Simulation summary

defect chalcopyrite ZnIn2Se4
functional: DFT-PBEsol
V/N: 26.5 Å³ per atom
experiment: volume = 26.60 Å³/atom (diffraction)

ordered AgBr0.5Cl0.5 [Cmmm, #65], fixed Na2BrCl cell
functional: DD-r²SCANH
computed direct band gap: 4.099 eV